Simulation summary

According to PBEsol, a neutral Ga-on-Fe antisite (14-fold site) in Fe8Ga (space group I4/mmm) (27-atom cell) has a N(E) within ~0.4 eV of E_F of 0.884 states/eV per atom, a DOS spin polarization near E_F of 9.76 %, a total spin moment per cell of 46.78 μB and a largest local spin magnetic moment μ_spin of 2.231 μB.
According to PET-OMAD-S+D3(BJ) (machine-learned potential), W2MoSe2S2Te2 (space group Cm) has a mean atomic volume of 19 A^3/atom.
At the PBEsol level, the (001) facet of MoCo8 (space group I4/mmm) (7.0 Å film) (remark: doubtful) shows a mean nearest-neighbour distance of 2.379 Å, a slab thickness d between the centres of the outermost atoms of 5.197 Å and a smallest interatomic separation of 2.369 Å.
According to PBEsol, a N(C) center (next to 6 Ti) in TaNb4Ti2C7 (space group R-3m) (4.76% N) has a N(E) within ~0.4 eV of E_F of 0.325 states/eV per atom.
At the r2SCAN level, Sc8Ta (space group I4/mmm) shows a N(E) within ~0.4 eV of E_F of 1.406 states/eV per atom.
According to GW (G0W0@HSE06), CuSiO3 (space group Pmma) (remark: not the ground state; doubtful) has a calculated largest energy gap near the Fermi level of 6.119 eV. In experiments on CuSiO3 (dehydrated dioptase, R-3), the band gap is 3.52 eV (powder, 300 K, UV-VIS reflectance).
At the LDA level, an In(Mg) center in MgRh2Al (space group P4/mmm) (1 in 8) (remark: doubtful: it includes the strain energy of another functional's geometry) shows an energy of substitution of -0.2 eV.
At the LDA level, a two-dimensional (2D) nanosheet of GeBiTe3 (space group P-31m) (3 layers) shows an ionisation energy of 5.2 eV.
According to r²SCAN+SOC, a Sb(Te) center in KTe (space group P6_3/mmc) (1 in 16) has a total spin moment per cell of 0.972 μB, a largest local spin magnetic moment μ_spin of 0.244 μB and a largest absolute orbital contribution to an atom's magnetic moment of 0.197 μB.
According to r²SCAN+SOC, a Pb(Si) center in La2AlSi (space group Pmc2_1) (1 in 8) has a N(E) within ~0.4 eV of E_F of 0.832 states/eV per atom.
At the PBEsol level, a (001)-oriented slab of NiFe2Se4 (about 10 Å thick, with Te for the outermost Se) shows a N(E) within ~0.2 eV of E_F of 0.974 states/eV per atom, a DOS spin polarization near E_F of -31.62 % and a largest local spin magnetic moment μ_spin of 2.277 μB.
According to mBEEF, MgHgS2 (space group Cm) has a heat of formation of -0.9 eV atom⁻¹.
According to PET-OMat-S (machine-learned potential), Ti5Co3Al2 (space group P4/mmm) has a lowest zone-center optical phonon frequency (negative if imaginary) of 62.68 cm⁻¹.
At the vdW-DF3-opt2 level, Cd4ZnHgS6 (space group Cm) shows an average electron effective mass of 0.08 m0.
At the v2-sregTM level, Zr3O4 (space group Fmmm) shows a reflectance at 589 nm of 73.18 %, a real part of the complex refractive index at 589 nm of 1.382, an optical extinction coefficient at a wavelength of 589 nm of 3.865, a real part of the complex refractive index at 193 nm of 2.040 and an optical extinction coefficient at a wavelength of 193 nm of 0.597.
According to PBEsol, the (110) surface of MnNi2Zn (space group Fm-3m) (8.0 Å film) has a surface energy of 2.0 J/m^2.
According to PBEsol, FeRhNi6 (space group P4/mmm) has a cell parameter a of 5.007 Å and a cell parameter along the c axis of 3.511 Å.
According to MACE-MPA-0 (machine-learned potential), a Bi(Si) center in NiSi (space group Pmmn) (1 in 16) (remark: doubtful) has an energy of substitution of 3.1 eV.
According to PBEsol, the (11-20) facet of Mo2GaC (space group R3m) (6.0 Å film) has an electron work function of 4.0 eV.
At the HSE06 level, Br substituting for S (site 1 of 2) in La4PtSeS2 (space group P2/m) (1 in 8) shows an energy of substitution of 1.6 eV.
At the r2SCAN level, LaF3 (space group P-3c1) shows a calculated largest energy gap near the Fermi level of 7.061 eV and a calculated ε(lowest unoccupied) − ε(highest occupied) of 7.061 eV. In the lab, LaF3 (P-3c1) shows a band gap of 11.2 eV (at an unstated temperature).
According to LDA, Ti2TaMo6 (space group C2/m) has a N(E) within ~0.4 eV of E_F of 0.859 states/eV per atom.
According to r²SCAN+D3(BJ), Bi substituting for Sn (site 4 of 6) in Sn2GeSi (space group Pm) (1 in 12) has a N(E) within ~0.4 eV of E_F of 0.148 states/eV per atom.
According to LDA, the (001) facet of CoSe2 (space group Fd-3m) (9.6 Å film) has an electron work function of 5.3 eV.
At the MACE-MPA-0 (machine-learned potential) level, V2Pd3 (space group I4/mmm) shows a B_0 of 158 GPa.
According to PBEsol, the (11-20) surface of BaOsF6 (space group R-3m) (11.3 Å film) has a largest local spin magnetic moment μ_spin of 1.176 μB.
According to SevenNet-0 (machine-learned potential), a neutral Sn interstitial in Sr2Au3Sn4Ge (space group P-4m2) (30-atom cell, from the pure elements) has a defect formation energy of 0.8 eV.
According to PBEsol+SOC, the (11-20) facet of Na3SmBr6 (space group R-3) (3.7 Å film) has a surface energy of 0.2 J/m^2.
At the r²SCAN+SOC level, the (010) facet of CaAu3Sn3 (space group P2_1/m) (7.0 Å film) shows a calculated VBM–CBM gap of 0.0 eV.
At the HISS level, RhCo8S8 (space group I4/mmm) (remark: doubtful: the cell isn't fully relaxed) shows a N(E) within ~0.4 eV of E_F of 0.278 states/eV per atom.
At the HSE06 level, a neutral Ba vacancy in Ba2SrPt7B2 (space group C2/m) (36-atom cell, from the pure elements) (remark: doubtful: it includes the strain energy of another functional's geometry) shows a defect formation energy of 1.9 eV.
At the HSE06 level, CaMgMo2O8 (space group P422) shows a calculated VBM–CBM gap of 4.2 eV.